Calculated properties

We ran MACE-MPA-0 (machine-learned potential) on tetragonal Mn2CoGe in P4/mmm, No. 123 and found that its elastic stiffness constant C44 is 128.3 GPa, its Hill-averaged Poisson ratio is 0.260, its aggregate compressional wave velocity V_P is 5.257 km s⁻¹, its polycrystalline shear wave velocity is 2.994 km s⁻¹ and its Θ_D (elastic) is 430.2 K.

When bcc silver is calculated with EAM (force field), the elastic stiffness constant C11 is 94.32 GPa, the elastic stiffness constant C12 is 102.1 GPa and the elastic stiffness constant C44 is 55.36 GPa.

We ran MS0 on rhombohedral ordered Mg0.5Hg0.5S0.75Se0.25 in R-3m, No. 166 and found that its V/N is 20.0 Å3/atom.

We ran r2SCAN on orthorhombic TaMoPt8 in Cmmm, No. 65 and found that its V/N is 15.4 Å3/atom.

We ran rev-vdW-DF2 on TaTi2Se4Te2 in P3m1 (+2% biaxial strain in the (0001) plane) and found that its elastic strain energy is 7.454 meV per atom and its average in-plane stress (σ_xx + σ_yy)/2 (tensile > 0) is 2.548 GPa.

We ran rSCAN on rhombohedral ordered GaO3Br0.5Cl0.5 in R3m, No. 160 and found that its theoretical bandgap is 3.38 eV.

We ran PBEsol on Ta2Ir5RuGe4 in I4/mmm (remark: without LO-TO splitting) and found that its highest-frequency Γ mode without LO–TO splitting is 256 1/cm.

We ran HSE06 on tetragonal zirconium monosulfide in P4/nmm, No. 129 and found that its density of states within about 0.2 eV of the Fermi energy is 0.501 states/eV per atom and its mean magnitude of the group velocity on the Fermi surface is 5.957 10⁵ m/s.

When tetragonal CuAuLi8 in I4_1/a, No. 88 (+1% biaxial strain in the (001) plane) is calculated with optPBE-vdW, the density of states within about 0.4 eV of the Fermi energy is 0.376 states/eV per atom.

We ran WC on AlB2-type VB2 in P6/mmm and found that its V/N is 7.7 Å3/atom. In experiments on VB2 (P6/mmm), the volume is 7.93 Å³/atom (295 K, diffraction).

When tetragonal TiTaNiCu2 in P4/nmm, No. 129 (-1.2% biaxial strain in the (110) plane) is calculated with r2SCAN, the V/N is 13.4 Å3/atom.

We ran r2SCAN-L on CoPt in R-3m (at 9 GPa) and found that its density of states within about 0.2 eV of the Fermi energy is 0.961 states/eV per atom, its mean magnitude of the group velocity on the Fermi surface is 4.110 10⁵ m/s, its degree of spin polarisation around E_F is -63.73 % and its maximum spin magnetic moment on a single atom is 1.896 μ_B. In experiments on CoPt (CuAuI type, P4/mmm) at ambient pressure, the ordered moment is 1.6 μB (for Co, atomically ordered).

We ran B1WC on tetragonal Cd2ZnSe2Te in I-4m2, No. 119 and found that its theoretical bandgap is 1.39 eV.

When monoclinic Ni3Pd3InSn in Pm, No. 6 (+2% biaxial strain in the (010) plane) is calculated with PBEsol, the V/N is 14.5 Å3/atom.

When Na2AgBi3ZrS8 in C2/m is calculated with HSE06, the a-axis length is 13.72 Å, the b is 7.967 Å, the lattice parameter c is 8.104 Å, the crystallographic density D_x is 5.144 g/cm³, the average nearest-neighbor distance is 2.712 Å and the interaxial angle β in the conventional cell is 124.7 °.

When orthorhombic Ca2Co3NiSi4 in C222, No. 21 (on the lattice of Yb2Co3NiSi4) is calculated with BEEF-vdW, the density of states within about 0.2 eV of the Fermi energy is 0.516 states/eV per atom.